## TiNiZn2 [Fm-3m]
DFT (PBEsol) results
N(E) within ~0.2 eV of E_F: 0.511 states/eV per atom
mean Fermi speed: 2.871 10⁵ m/s

## ordered Hf0.8Zr0.2C [I4/mmm, no. 139], +1.5% isotropic strain within the (001) plane
DFT (PBE) results
N(E) within ~0.2 eV of E_F: 0.135 states/eV per atom
ΔE vs. the undeformed cell: 9.428 meV per atom
mean in-plane stress σ_∥ (positive = tensile): 7.791 GPa

## wurtzite LiI
DFT (PBEsol) results
lowest zone-center optical phonon frequency (negative if imaginary): 27.87 cm-1

## quartz (SiO2) [P3_221, no. 154], -1.2% isotropic strain within the (0001) plane
PET-OMAD-S+D3(BJ) (machine-learned potential) results
ΔE vs. the undeformed cell: 0.914 meV per atom
mean in-plane stress σ_∥ (positive = tensile): -1.020 GPa

## TiRuO4 [P21/c]
DFT (PBEsol) results
a: 4.846 Å
unit-cell parameter b: 4.827 Å
lattice constant c: 4.872 Å
theoretical density: 6.207 g/cc
mean nearest-neighbour distance: 1.965 Å
β (conventional cell): 91.33 deg

## Sc-Hf-Fe compound ScHfFe4 [F-43m, no. 216]
DFT (PBEsol) results
N(E) within ~0.2 eV of E_F: 0.771 states/eV per atom
spin polarization P close to the Fermi level: 21.25 %
highest spin moment of any atom: 1.721 μ_B

## Ga2AlAs2Sb [P3m1, no. 156]
PBE0+D3(BJ)-ATM results
theoretical E_g: 1.29 eV

## Ag-In-Au-Sn compound AgInAu2Sn [P3m1, no. 156], pressurized to 2 GPa
revPBE results
N(E) within ~0.2 eV of E_F: 0.341 states/eV per atom

## ordered NbAs0.25P0.75 [C2, no. 5], +1.6% isotropic strain within the (001) plane
DFT (PBEsol) results
remark: doubtful
N(E) within ~0.2 eV of E_F: 0.127 states/eV per atom

## HgCd2S2Se [P3m1, no. 156]
r2SCAN meta-GGA results
CBM effective mass: 0.07 m₀

## alpha-CdSO4 [Pmn21]
PET-OMAD-S (machine-learned potential) results
volume: 12.3 Å^3/atom
measured: volume 12.12 Å³/atom (diffraction)

## ZrTi2VO8 [Cm]
PET-OMat-S+D3(BJ) (machine-learned potential) results
lowest zone-center optical phonon frequency (negative if imaginary): 84.25 cm-1

## platinum palladium silicide (PtPdSi) [P3m1, no. 156], under +1.5% shear between [1-100] and [0001]
DFT (PBEsol) results
N(E) within ~0.2 eV of E_F: 0.281 states/eV per atom

## tantalum niobium bismuth oxide (TaNb2BiO10) [Amm2, no. 38]
HSE06 hybrid DFT results
theoretical E_g: 2.96 eV

## ordered Si0.5Sn0.5 [R-3m, no. 166]
PET-OMat-S (machine-learned potential) results
remark: without LO-TO splitting
highest-frequency Γ mode without LO–TO splitting: 374 cm-1

## calcium titanium tin oxide (Ca2TiSnO6) [P4/mmm, no. 123], fixed Pb2TiSnO6 cell
DFT (PBE) results
lowest zone-center optical phonon frequency (negative if imaginary): -222.5 cm-1

## ordered Ta0.75Nb0.25Al [I4/mmm, no. 139]
rSCAN results
remark: doubtful: it includes the strain energy of another functional's geometry
formation energy from the elements: -0.29 eV/atom

## phenacite-type Ge3N4, initial space group P63/m
DFT (PBE) results
lowest zone-center optical phonon frequency (negative if imaginary): 105.4 cm-1
average electronic part of the relative permittivity: 5.205
static refractive index n(0) averaged over directions: 2.282
measured: Ge3N4 (Fd-3m): refractive index 2.4 (Brillouin scattering combined with laser ultrasonics)

## L21 Co2FeSi
RPBE results
volume: 11.4 Å^3/atom

## TlGaSSe, two-dimensional structure
HSE06 hybrid DFT results
theoretical E_g: 1.86 eV

## barium niobium sulfide (BaNbS3) [P6_3/mmc, no. 194]
DFT (PBE) results
remark: doubtful: it includes the strain energy of another functional's geometry
formation energy from the elements: -1.51 eV/atom

## WMoTe4 [P-3m1], +1% uniaxial strain along [0001]
rev-vdW-DF2 results
ΔE vs. the undeformed cell: 0.272 meV per atom
uniaxial normal stress (compression negative): 0.414 GPa

## Zr-Zn compound ZrZn3 [Pm-3m, no. 221]
DFT-LDA results
remark: without LO-TO splitting
highest-frequency Γ mode without LO–TO splitting: 231 cm-1

## ordered Ga0.75In0.25N [P3m1, no. 156]
DFT (PBEsol) results
remark: without LO-TO splitting
highest-frequency Γ mode without LO–TO splitting: 705 cm-1